At the r²SCAN+U level, Mn<sub>15</sub>O<sub>20</sub>Br<sub>6</sub> (No. 225) (evaluated at temperature T = 300 K) (remark: These force constants put the top of the spectrum at 667 cm⁻¹, where frozen waves give 708, so the fit is doubtful) shows a cubic forces at classical thermal displacements percent of harmonic of 15, a four phonon percent of heat carrying phonons scattering of 5 and a tunnelling percent of conductivity of 7.

According to r²SCAN+rVV10, Cu<sub>2</sub>(OH)<sub>3</sub>Cl (No. 11) has a mean on site force constant (Cu) of 217 N/m, a mean on site force constant (O) of 409 N/m, a mean on site force constant (H) of 260 N/m and a mean on site force constant (Cl) of 43 N/m.

At the r²SCAN level, LiTaTeO<sub>6</sub> (No. 146) (evaluated at temperature T = 600 K) shows a lattice thermal conductivity within one 100 nm grain (a) of 4.6 W/(m K), a lattice thermal conductivity within one 100 nm grain (b) of 4.6 W/(m K) and a lattice thermal conductivity within one 100 nm grain (c) of 5.8 W/(m K).

At the HSE06 with spin–orbit coupling level, hole transport in CaTi<sub>2</sub>SnO<sub>6</sub> (No. 38) shows a Seebeck coefficient at 900 K (doping 1e+18 per cm³) of 702 μV/K, a Seebeck coefficient at 900 K (doping 1e+19 per cm³) of 503 μV/K, a Seebeck coefficient at 900 K (doping 1e+20 per cm³) of 307 μV/K and a Seebeck coefficient at 900 K (doping 1e+21 per cm³) of 129 μV/K.

According to r²SCAN with spin–orbit coupling, SC16 GaAs (Pa-3) (remark: The undoped crystal's own electrons and holes change the coefficient by 10 μV/K or more up to 10¹⁹ per cm³ at 300 K, up to 10¹⁹ at 600 K and up to 10²⁰ at 900 K, and the second set's often at heavier doping and lower temperature too. Those values, of which some even have their sign reversed, hang on the gap, and on giving electrons and holes the same relaxation time. r2SCAN can close a real gap) has a undoped conductivity over relaxation time (300 K) of 0.53 ×10¹⁸ per Ω m s, a undoped conductivity over relaxation time (600 K) of 1.4 ×10¹⁸ per Ω m s and a undoped conductivity over relaxation time (900 K) of 2.8 ×10¹⁸ per Ω m s.

According to r²SCAN+rVV10, RbPrS<sub>2</sub> (No. 166) has a nearest neighbours (Pr–S) of 2.89 Å and a nearest neighbours (Rb–S) of 3.34 Å.

In the lab, BaB2O4 (R3c) shows a refractive index of 1.67 (single crystal). In the lab, BaB2O4 (beta, R3c) shows a size of the birefringence of 0.118. At the r²SCAN level, BaB<sub>2</sub>O<sub>4</sub> (No. 60) shows an electronic permittivity of 2.66, an ionic permittivity of 3.99, a refractive index of 1.63, a birefringence of 0.139, a reflectance below the gap of 0.058 and an electronic polarisability of 8.40 Å³ per formula unit.

According to r²SCAN, CuBS2 (P21) has a formation energy of -0.4 eV/atom.

At the r²SCAN level, MoCoB (No. 62) shows a rms displacement at 298 K (B, a) of 0.067 Å, a rms displacement at 298 K (B, b) of 0.061 Å and a rms displacement at 298 K (B, c) of 0.069 Å.

According to r²SCAN+rVV10, SnGe<sub>7</sub>Te<sub>8</sub> (No. 160) has a highest phonon frequency of 181 cm-1, a mean phonon frequency of 102 cm-1, a Debye temperature of the mean phonon frequency of 196 K, a widest phonon gap of 0 cm-1, a zero point energy of 19.0 meV/atom and an isochoric specific heat at 298 K of 0.237 J/(g K).

According to r²SCAN, SrS<sub>3</sub> (No. 113) (remark: signs depend on the cell's orientation) has an electrons' part of the Pockels coefficient (r41) of 0.32 pm/V and an electrons' part of the Pockels coefficient (r63) of 0.28 pm/V.

At the r²SCAN level, KMoO<sub>2</sub>(PO<sub>4</sub>) (No. 70) shows an electron Frohlich coupling of 8.59, a hole Frohlich coupling of 8.33 and a mean longitudinal polar phonon of 56 meV.

In the lab, BaCu2GeS4 (trigonal) shows a density of 4.32 g/cm³ (directly measured, not X-ray). At the r²SCAN level, BaCu<sub>2</sub>GeS<sub>4</sub> (No. 152) shows an energy above hull of 0.0 meV/atom, a cohesive energy of 4.16 eV/atom and a density of 4.47 g/cm³.

At the HSE06 with spin–orbit coupling level, hole transport in InS (No. 58) shows a highest power factor over relaxation time (300 K) of 6.9 ×10¹⁰ W/(m K² s), a highest power factor over relaxation time (600 K) of 18 ×10¹⁰ W/(m K² s) and a highest power factor over relaxation time (900 K) of 33 ×10¹⁰ W/(m K² s).

According to r²SCAN+U and HSE06, Fe10O11 (P-1) has an electronic permittivity of 6.03, an ionic permittivity of 13.6, a refractive index of 2.46, a birefringence of 0.373, a reflectance below the gap of 0.177 and an electronic polarisability of 32.4 Å³ per formula unit.

According to r²SCAN+rVV10, Se<sub>2</sub>S (No. 1) has a highest phonon frequency of 366 cm-1 and a highest longitudinal phonon frequency at gamma of 363 cm-1.

According to HSE06 with spin–orbit coupling, electrons in LiMg2Tl (Fm-3m) has a Seebeck coefficient at 900 K (doping 1e+18 per cm³) of -16 μV/K, a Seebeck coefficient at 900 K (doping 1e+19 per cm³) of -16 μV/K, a Seebeck coefficient at 900 K (doping 1e+20 per cm³) of -17 μV/K and a Seebeck coefficient at 900 K (doping 1e+21 per cm³) of -24 μV/K.

At the r²SCAN+rVV10 level, MgHg<sub>3</sub>Se<sub>4</sub> (No. 121) shows a vibrational free energy (50 K) of 20 meV/atom, a vibrational free energy (100 K) of 11 meV/atom, a vibrational free energy (200 K) of -21 meV/atom, a vibrational free energy (298 K) of -64 meV/atom, a vibrational free energy (600 K) of -239 meV/atom and a vibrational free energy (1000 K) of -531 meV/atom.

According to r²SCAN+rVV10, CsCdAuS<sub>2</sub> (No. 67) has a rms displacement at 298 K (Au, a) of 0.160 Å, a rms displacement at 298 K (Au, b) of 0.137 Å, a rms displacement at 298 K (Au, c) of 0.135 Å, a rms displacement at 298 K (S, a) of 0.150 Å, a rms displacement at 298 K (S, b) of 0.140 Å and a rms displacement at 298 K (S, c) of 0.138 Å.

At the r²SCAN level, TiAl3-type Pd3In (I4/mmm) shows a resistivity at 300 K (a) of 4.9 μΩ cm and a resistivity at 300 K (c) of 3.7 μΩ cm.

According to HSE06, K<sub>3</sub>SbO<sub>3</sub> (No. 198) has an electronic permittivity of 2.77, a refractive index of 1.66, a birefringence of 0.000, a reflectance below the gap of 0.062 and an electronic polarisability of 12.9 Å³ per formula unit.

According to r²SCAN, Cs2PtH4 (P42/mnm) has a highest phonon frequency of 2069 cm-1, a mean phonon frequency of 635 cm-1, a Debye temperature of the mean phonon frequency of 1218 K, a widest phonon gap of 774 cm-1, a zero point energy of 118.1 meV/atom and an isochoric specific heat at 298 K of 0.227 J/(g K).

At the r²SCAN+U and HSE06 level, MoO(PO<sub>4</sub>) (No. 9) shows a largest shear thickness coupling k2 of 22.5 %, a largest clamped film e31f of 1.40 C/m² and a largest harvesting figure of 17.7 GPa.

In the lab, MgV2O6 (C2/m) shows a highest zone-centre phonon of 922 cm⁻¹ (monoclinic brannerite-type, powder, 300 K, Raman). At the r²SCAN level, brannerite-type MgV<sub>2</sub>O<sub>6</sub> (remark: without LO-TO splitting) shows a highest zone-center phonon frequency of 962 cm-1.